formula	symmetry	case	theory	remark	result	experiment
rhombohedral chromium trichloride	-	-2.25% uniaxial strain parallel to [11-20]	r²SCAN+rVV10	-	largest spin moment on one atom 2.689 μB; energy relative to the unstrained cell 2.495 meV/atom; uniaxial stress, positive in tension -1.628 GPa	CrCl3 (R-3): ordered moment = 2.86 μB (for Cr, at 5.5 K, by neutron diffraction, on a single crystal)
perovskite NO₂SrTa	-	biaxially strained by +4.5% in the (100) plane, cell otherwise fixed	r2SCAN	-	electron effective mass 0.48 electron masses	-
magnesium metastannate (MgSnO₃)	R3m	+2% (0001) biaxial strain	optB88-vdW	-	volume 14.1 Å³ per atom	-
Au2Ni3Sb2	Cm	-	MACE-MPA-0 (machine-learned potential)	without LO-TO splitting	highest zone-center phonon 196 cm⁻¹	-
h-boron nitride	P6₃/mmc	-1.5% (0001) biaxial strain	r2SCAN	doubtful	hole mass (harmonic mean over directions) 0.960 m_e	-
HfSe₂Te₂W	P-6m2	+2% uniaxial strain parallel to [11-20]	r²SCAN+D3(BJ)	-	lattice constant c 13.70 Å; density 8.605 g/cm³; mean distance to the nearest neighbour 2.691 Å; shortest distance from Se to its first shell of neighbours 2.572 Å; longest distance from Se to its first shell of neighbours 2.601 Å; mean transverse strain -0.720 %	-
CdHg2S3	Cm	-1% biaxial strain in the (100) plane	Stillinger-Weber (force field)	-	energy relative to the unstrained cell 1.945 meV/atom; mean in-plane stress, positive in tension -1.260 GPa	-
GeRu₄Si₃	R3	+1.2% uniaxial strain parallel to [0001]	r2SCAN	-	mean transverse strain -0.268 %	-
HfO₉Pb₃Ti₂	Cmmm	4 GPa	optB88-vdW	doubtful	hole mass (harmonic mean over directions) 0.463 m_e	-
Cd₄Se₃Te	Cm	-	PET-OMAD-S (machine-learned potential)	-	volume 29.6 Å³ per atom	-
NbSi₆W₂	C222	+1% uniaxial strain parallel to [100]	PW91	-	calculated band gap 0.00 eV	-
CdHgTe₂	P3m1	-1% uniaxial strain parallel to [11-20]	PET-OMAD-S (machine-learned potential)	without LO-TO splitting	highest zone-center phonon 144 cm⁻¹	-
Zn2SiO4	I-42d	+2.4% uniaxial strain along [001]	PBEsol	-	lattice constant a 6.963 Å; lattice constant c 6.593 Å; density 4.631 g/cm³; mean distance to the nearest neighbour 1.739 Å; shortest distance from O to its first shell of neighbours 1.650 Å; longest distance from O to its first shell of neighbours 1.650 Å	unstrained Zn2SiO4 (I-42d): a = 7.007, c = 6.464 Å (diffraction structure refinement); unstrained Zn2SiO4 (willemite, R-3): density = 4 g/cm³ (specific gravity of mineral)
iron (Fe)	Fm-3m	-	PBE	doubtful	bulk modulus 284 GPa	Fe (Im-3m): bulk modulus = 168 GPa
AsIn₂P	P-4m2	-	LDA	without LO-TO splitting	highest zone-center phonon 304 cm⁻¹	-
Ti3Co3Ge2Si	P-6	+3% biaxial strain in the (10-10) plane, other dimensions held	PBE	-	density of states within about 0.2 eV of the Fermi level 0.785 states/eV per atom; spin polarisation near the Fermi level 8.15 %; largest spin moment on one atom 0.225 μB; mean in-plane stress, positive in tension 10.49 GPa	-